| crystal | space group | system | theory | remark | result | expt. |
|---|---|---|---|---|---|---|
| CsCl-type iron monoaluminide | - | - | GGA-PBE | - | density of electronic states g(E) within roughly 0.2 eV on either side of the Fermi level 1.056 states/eV per atom; avg. Fermi velocity v_F 3.210 10⁵ m/s; spin polarization ratio near the Fermi energy -76.43 %; largest on-site spin moment 0.775 Bohr magnetons | ordered moment 0 μB (for Fe) |
| hexagonal Re-Co compound Re3Co | P63/mmc, hexagonal | (10-10) facet, 13.8-Å-thick slab | LDA | - | density of electronic states g(E) within roughly 0.2 eV on either side of the Fermi level 0.930 states/eV per atom | - |
| orthorhombic nickel monosilicide | Pnma, orthorhombic | (0 0 1) facet, 11.3-Å-thick slab | r²SCAN | - | density of electronic states g(E) within roughly 0.2 eV on either side of the Fermi level 0.377 states/eV per atom | - |
| orthorhombic HfTiSi4 (hafnium titanium silicide) | Amm2, orthorhombic | (0 1 0) facet, 3.6-Å-thick slab | optB88-vdW | - | density of electronic states g(E) within roughly 0.2 eV on either side of the Fermi level 0.885 states/eV per atom | - |
| monoclinic Ba2SrSi6 (barium strontium silicide) | C2/m, monoclinic | (0 1 0) facet, 8.0-Å-thick slab | LDA | - | density of electronic states g(E) within roughly 0.2 eV on either side of the Fermi level 0.317 states/eV per atom | - |
| cubic Fe-Mn compound FeMn | Pm-3m, cubic | - | r²SCAN | doubtful: the cells may differ in a second way, such as a distortion that only some of them made, so their differences needn't come from the stated change | density of electronic states g(E) within roughly 0.2 eV on either side of the Fermi level 1.178 states/eV per atom | - |
| tetragonal Al-Cu compound AlCu | P4/mmm, tetragonal | (1 1 0) facet, 6.0-Å-thick slab | RPBE+D3 | - | density of electronic states g(E) within roughly 0.2 eV on either side of the Fermi level 0.362 states/eV per atom | - |
| monoclinic calcium diantimonide | P21/m, monoclinic | (0 1 0) facet, 6.4-Å-thick slab | GGA-PBE | - | density of electronic states g(E) within roughly 0.2 eV on either side of the Fermi level 0.861 states/eV per atom | - |
| C49-titanium disilicide | - | (0 0 1) facet, 7.2-Å-thick slab | LDA | - | density of electronic states g(E) within roughly 0.2 eV on either side of the Fermi level 0.462 states/eV per atom | - |
| tetragonal Ru-Cu compound RuCu2 | I4/mmm, tetragonal | (0 0 1) facet, 17.5-Å-thick slab | GGA-PBEsol | - | density of electronic states g(E) within roughly 0.2 eV on either side of the Fermi level 0.932 states/eV per atom | - |
| hexagonal molybdenum phosphide | P63/mmc, hexagonal | - | GGA-PBEsol | - | density of electronic states g(E) within roughly 0.2 eV on either side of the Fermi level 0.414 states/eV per atom; avg. Fermi velocity v_F 6.155 10⁵ m/s | - |
| bcc iron | Im-3m, cubic | - | GGA-PBEsol | - | density of electronic states g(E) within roughly 0.2 eV on either side of the Fermi level 0.959 states/eV per atom; avg. Fermi velocity v_F 4.001 10⁵ m/s; spin polarization ratio near the Fermi energy 47.65 %; largest on-site spin moment 2.179 Bohr magnetons | ordered moment 2.2 μB (for Fe, polarized neutron diffraction) |
| orthorhombic TiVO4 (titanium vanadium oxide) | Cmmm, orthorhombic | - | r²SCAN | - | density of electronic states g(E) within roughly 0.2 eV on either side of the Fermi level 0.447 states/eV per atom; spin polarization ratio near the Fermi energy 100 %; largest on-site spin moment 1.015 Bohr magnetons | - |
| monoclinic molybdenum ditelluride | P21/m, monoclinic | nanosheet, 1 layer thick | GGA-PBE | - | density of electronic states g(E) within roughly 0.2 eV on either side of the Fermi level 0.261 states/eV per atom | - |
| orthorhombic dicalcium cuprate | Immm, orthorhombic | (0 1 0) facet, 3.8-Å-thick slab | r²SCAN | - | density of electronic states g(E) within roughly 0.2 eV on either side of the Fermi level 0.580 states/eV per atom | - |
| Co | Fm-3m | (001) surface, 13.9 Å film | GGA-PBEsol | - | density of electronic states g(E) within roughly 0.2 eV on either side of the Fermi level 1.143 states/eV per atom; spin polarization ratio near the Fermi energy -73.39 %; largest on-site spin moment 1.840 Bohr magnetons | - |
| pyrite palladium diselenide | - | (1 0 0) facet, 6.3-Å-thick slab | GGA-PBEsol | - | density of electronic states g(E) within roughly 0.2 eV on either side of the Fermi level 0.249 states/eV per atom | - |
| alpha-ZrSi | Pnma | (010) surface, 7.5 Å film | GGA-PBEsol | - | density of electronic states g(E) within roughly 0.2 eV on either side of the Fermi level 0.466 states/eV per atom | - |
| cubic Ga-Hg compound GaHg | P213, cubic | (0 0 1) facet, 11.4-Å-thick slab | LDA | - | density of electronic states g(E) within roughly 0.2 eV on either side of the Fermi level 0.314 states/eV per atom | - |
| NbMoAs2 | P21/m | - | LDA | - | density of electronic states g(E) within roughly 0.2 eV on either side of the Fermi level 0.578 states/eV per atom | - |
| rhombohedral dicalcium nitride | R-3m, rhombohedral | - | GGA-PBEsol | - | density of electronic states g(E) within roughly 0.2 eV on either side of the Fermi level 0.296 states/eV per atom; avg. Fermi velocity v_F 4.637 10⁵ m/s | - |
| orthorhombic Ti-Mo compound TiMo | Cmmm, orthorhombic | (0 1 0) facet, 6.9-Å-thick slab | GGA-PBEsol | - | density of electronic states g(E) within roughly 0.2 eV on either side of the Fermi level 1.178 states/eV per atom | - |
| rhombohedral ScTaC2 (scandium tantalum carbide) | R-3m, rhombohedral | - | RPBE | - | density of electronic states g(E) within roughly 0.2 eV on either side of the Fermi level 0.142 states/eV per atom | - |
| Au3CuSn4 | C2/m | (100) surface, 10.8 Å film | r²SCAN | doubtful | density of electronic states g(E) within roughly 0.2 eV on either side of the Fermi level 0.423 states/eV per atom | - |